{"compound": "monoclinic ordered CaAl0.5Ga0.5TaO5", "space_group": "C2, monoclinic", "method": "GGA-PBEsol", "softest optical mode frequency at q = 0 (negative if unstable) [cm^-1]": 34.29, "average ε∞": 4.107, "directionally averaged long-wavelength refractive index": 2.026}
{"compound": "rhombohedral ordered In0.2Ga0.2Al0.6N", "space_group": "R3m, rhombohedral", "method": "CAM-B3LYP", "remark": "doubtful: the k-mesh, or the interpolation on it, may be too coarse", "theoretical lowest direct band-gap energy E_dir [eV]": 6.404}
{"compound": "orthorhombic CoRhW2", "space_group": "Pmm2, orthorhombic", "method": "PET-OMat-S (machine-learned potential)", "softest optical mode frequency at q = 0 (negative if unstable) [cm^-1]": 73.33}
{"compound": "phase III potassium nitrate", "experiment": "volume 15.53 Å³/atom (298 K, diffraction)", "method": "GGA-PBEsol", "average volume per atom [A^3/atom]": 15.3}
{"compound": "hexagonal Mg2Y", "space_group": "P6/mmm, hexagonal", "method": "MACE-MPA-0 (machine-learned potential)", "elastic stiffness c44 [GPa]": 22.91, "Poisson's ratio from the Hill-averaged bulk and shear moduli": 0.212, "polycrystalline longitudinal sound velocity [km/s]": 4.943, "shear sound speed (polycrystalline) [km/s]": 2.989, "ΘD (elastic) [K]": 329.5}
{"compound": "tetragonal I2O", "space_group": "I41/amd, tetragonal", "method": "r2SCAN+D3(BJ)", "softest optical mode frequency at q = 0 (negative if unstable) [cm^-1]": -42.45}
{"compound": "tetragonal BGa2P3", "space_group": "I-4m2, tetragonal", "method": "GGA-PBEsol", "remark": "without LO-TO splitting", "ω_max(Γ) [cm^-1]": 648}
{"compound": "BeZnS2", "space_group": "P3m1", "system": "-2% uniaxial strain along [1-100]", "method": "HSE06 hybrid DFT", "theoretical lowest direct band-gap energy E_dir [eV]": 4.263}
{"compound": "Y2AgAuTe", "space_group": "P-6m2", "method": "WC", "N(E) within ~0.2 eV of EF [states/eV per atom]": 0.997}
{"compound": "PtZn2Al", "space_group": "P63/mmc", "method": "PET-OMat-S (machine-learned potential)", "G_VRH [GPa]": 46.13, "modulus of elasticity (Hill average) [GPa]": 122.5, "elastic stiffness c11 [GPa]": 210.0, "elastic stiffness c12 [GPa]": 106.4, "elastic stiffness c13 [GPa]": 65.78, "elastic stiffness c33 [GPa]": 180.3}
{"compound": "SrBi2HfO6", "space_group": "R3", "system": "at 4 GPa", "method": "G0W0+BSE", "n_BSE(589 nm)": 2.513}
{"compound": "tetragonal CuNb3Ru4", "space_group": "I4/mmm, tetragonal", "method": "vdW-DF-cx", "N(E) within ~0.2 eV of EF [states/eV per atom]": 0.364}